Ni4SnSiO8 [F-43m] (at 8 GPa) was studied in LDA+U, where its largest single-site spin moment (m_max) equals 1.734 μB.
Within LDA+U, rhombohedral Ti₂GeO [R3m] is found to have a density of states within about 0.2 eV of the Fermi energy of 0.589 states/eV per atom and a mean magnitude of the group velocity on the Fermi surface of 2.794 10⁵ m/s.
tetragonal LaPtGe₂Si [I4mm] was studied in r2SCAN+rVV10, where its enthalpy of formation equals -0.84 eV/atom.
Within PET-OMAD-S (machine-learned potential), rhombohedral InBiSe₂ [R3m] is found to have a mean atomic volume of 27.9 Å³/atom.
Na2ZnGeSe4 [Pc] was studied in DFT (PBEsol), where its computed band-gap energy equals 1.62 eV.
Within r2SCAN+D3(BJ), monoclinic AgBrCl [P2₁/m] (ε_[010] = +2%, uniaxial) is found to have a density of states within about 0.2 eV of the Fermi energy of 0.725 states/eV per atom, a strain energy of 1.507 meV/atom and a uniaxial stress (tension positive) of 0.927 GPa.
Y2Zr2Ir4AlGa [C222] was studied in WC (remark: doubtful: it includes the strain energy of another functional's geometry), where its enthalpy of formation equals -0.79 eV/atom.
Within HSE06 hybrid DFT, tetragonal Zr₃AgZn₂ [P4/mmm] (under biaxial strain of -1.6% in the (001) plane) is found to have a mean atomic volume of 18.9 Å³/atom.
Within rev-vdW-DF2, tetragonal Zr₂SiP₃ [P-4m2] is found to have a mean atomic volume of 16.9 Å³/atom.
A15 Cr₃Si (biaxially strained by -3.6% in the (001) plane, cell otherwise fixed) was studied in r2SCAN meta-GGA, where its min. optical phonon freq. at Γ (imag. as negative) equals 239.6 cm^-1.
Within r2SCAN+rVV10, NaAuF2 [P63/mmc] is found to have a hole eff. mass (directional harmonic avg.) of 1.373 m₀ and a median ħω of optical transitions of 4.859 eV.
rhombohedral SrPb₃S₄ [R-3m] (ε_[1-100] = -1%, uniaxial) was studied in PET-OMAD-S (machine-learned potential), where its mean atomic volume equals 26.0 Å³/atom.
cubic KLuRuH₆ [F-43m] was studied in r2SCAN meta-GGA (remark: doubtful), where its hole eff. mass (directional harmonic avg.) equals 9.076 m₀.
Within HSE06 hybrid DFT, monoclinic Ba₄AsSe₂Br [P2/m] is found to have a computed band-gap energy of 1.13 eV.
Within r2SCAN meta-GGA, triclinic Rb₂LuGaBr₅Cl [P1] (remark: doubtful: the cell is unstable against strain in DFT) is found to have a bulk modulus K of 18 GPa.
tetragonal BaRuCuGe₂ [I-4m2] was studied in DFT (PBEsol), where its density of states within about 0.2 eV of the Fermi energy equals 0.605 states/eV per atom, its G_VRH equals 31.19 GPa, its aggregate Young's modulus Y (VRH) equals 80.84 GPa, its elastic stiffness c11 equals 114.1 GPa, its elastic stiffness c12 equals 43.86 GPa and its elastic stiffness c13 equals 56.71 GPa.
tetragonal HfTiNbN₃ [I4mm] (P = 3 GPa) was studied in DFT (PBEsol), where its min. optical phonon freq. at Γ (imag. as negative) equals 133.7 cm^-1.
Within PET-MAD-S 1.6 (machine-learned potential), tetragonal K₂AgAuH₆ [I4/mmm] is found to have a bulk modulus K of 23 GPa.
Within r2SCAN meta-GGA, hexagonal Ca₃Mg₃Zn₂ [P-62m] is found to have an enthalpy of formation of -0.12 eV/atom.
rhombohedral Rb₂Na₂HgP₂ [R-3m] was studied in PET-MAD-S 1.6+D3(BJ) (machine-learned potential), where its min. optical phonon freq. at Γ (imag. as negative) equals 37.42 cm^-1, its mean κ_lat (T = 300 K) equals 0.883 W m⁻¹ K⁻¹, its lattice thermal conductivity perpendicular to the c axis at room temperature equals 0.886 W m⁻¹ K⁻¹, its c-axis lattice thermal conductivity at room temperature equals 0.878 W m⁻¹ K⁻¹ and its κl,avg (300 K, no isotope scattering) equals 0.884 W m⁻¹ K⁻¹.
Within PET-MAD-S 1.6+D3(BJ) (machine-learned potential), Be2PN3 [Cmc21] is found to have a bulk modulus K of 232 GPa.
tetragonal HfPt₅Al₄ [P4/mmm] was studied in DFT (PBEsol), where its enthalpy of formation equals -0.97 eV/atom.
monoclinic ordered CrTe₁.₅Se₀.₅ [P2₁] was studied in r2SCAN meta-GGA, where its enthalpy of formation equals -0.37 eV/atom.
Within PET-MAD-S 1.6 (machine-learned potential), tetragonal TaO [P4/nmm] (ε_[001] = +2.4%, uniaxial) is found to have a mean atomic volume of 11.5 Å³/atom. Measurements on unstrained TaO (Fm-3m) find a volume of 10.81 Å³/atom (diffraction).
rhombohedral ordered Sr₁.₅Ca₀.₅NF [R-3m] was studied in r2SCAN meta-GGA, where its average electronic part of the relative permittivity equals 4.207 and its n_avg (long-wavelength limit, mean over directions) equals 2.051.
tetragonal Y₂GeS [I-42d] was studied in BEEF-vdW, where its enthalpy of formation equals -1.02 eV/atom.
Within DFT (PBEsol), HgBe2ZnS2Se2 [Cmm2] is found to have a low-frequency dielectric constant of 11.0.
Within HSE12, Ag2CuAsS4 [I-4] is found to have a me* of 0.22 m₀.
monoclinic PtZr₂S₃Te₃ [Cm] was studied in rVV10, where its mean atomic volume equals 25.8 Å³/atom.
Within OFR2, MgY2Rh [P4/mmm] is found to have a mean atomic volume of 23.4 Å³/atom.
Mg3BN3 [P4/mmm] (at 4 GPa) was studied in r2SCAN meta-GGA (remark: without LO-TO splitting), where its highest phonon wavenumber at q = 0 (without LO–TO splitting) equals 1800 cm^-1.
tetragonal BiTaO₄ [I4₁/a] was studied in PET-MAD-S 1.6 (machine-learned potential) (remark: without LO-TO splitting), where its highest phonon wavenumber at q = 0 (without LO–TO splitting) equals 799 cm^-1.